When KCeZnTe3 (Cmcm) is calculated with r²SCAN+rVV10, the magnetic moment is 0.00 μ_B/atom. We ran r²SCAN on UCoSi2 (Cmcm) and found that its magnetic moment is 0.00 μ_B/atom. We ran r²SCAN on ZnBaF6 (R-3m) and found that its magnetic moment is 0.00 μ_B/atom. We ran r²SCAN on Ga3MnSc3Ge2 (P-62m) and found that its magnetic moment is 0.00 μ_B/atom. We ran r²SCAN on YCo2Zn4 (I4/mmm) and found that its magnetic moment is 0.00 μ_B/atom. When Al17Cr12 (I-43m) is calculated with r²SCAN, the magnetic moment is 0.00 μ_B/atom. We ran r²SCAN on Ga3RuHf2 (P63/mmc) and found that its magnetic moment is 0.10 μ_B/atom. We ran r²SCAN+U on SrTiVO5 (C2/c) and found that its magnetic moment is 0.12 μ_B/atom. We ran r²SCAN+rVV10 on CuN4H12I4 (C2/m) and found that its magnetic moment is 0.05 μ_B/atom. When Pt2PdNi6Ca3 (R-3m) is calculated with r²SCAN, the magnetic moment is 0.25 μ_B/atom. We ran r²SCAN on Au4CuMn (C2/m) and found that its magnetic moment is 0.00 μ_B/atom. When GaCo2 (Pnma) is calculated with r²SCAN, the magnetic moment is 1.02 μ_B/atom. We ran r²SCAN on Co2LaAs2 (P4/nmm) and found that its magnetic moment is 0.20 μ_B/atom. Experimentally, Co2LaAs2 (I4/mmm) has a net moment of 0.176 μB/atom (with 1.98 Co atoms per formula unit, at 10 K, from the magnetisation in a field, on a polycrystal). We ran r²SCAN+rVV10 on PbUS3 (Pnma) and found that its magnetic moment is 0.40 μ_B/atom. We ran r²SCAN+U on Cr2AgO6 (P-1) and found that its magnetic moment is 0.11 μ_B/atom. We ran r²SCAN+rVV10 on PuRbCs2Cl6 (P21/c) and found that its magnetic moment is 0.50 μ_B/atom. When CrHfC (P-62m) is calculated with r²SCAN, the magnetic moment is 0.49 μ_B/atom. When Cu2TlNa2Cl6 (P-1) is calculated with r²SCAN+rVV10, the magnetic moment is 0.09 μ_B/atom. We ran r²SCAN on NpCdSr2O6 (P21/c) and found that its magnetic moment is 0.00 μ_B/atom. When La10Sb3Te3 (P-62m) is calculated with r²SCAN+rVV10, the magnetic moment is 0.00 μ_B/atom. We ran r²SCAN on Pd4IrTi5 (P4/mmm) and found that its magnetic moment is 0.00 μ_B/atom. When MnCrAs (P-62m) is calculated with r²SCAN, the magnetic moment is 0.02 μ_B/atom. When TcThI (R-3m) is calculated with r²SCAN+rVV10, the magnetic moment is 0.00 μ_B/atom. When V3FePt12 (P4/mmm) is calculated with r²SCAN, the magnetic moment is 0.57 μ_B/atom.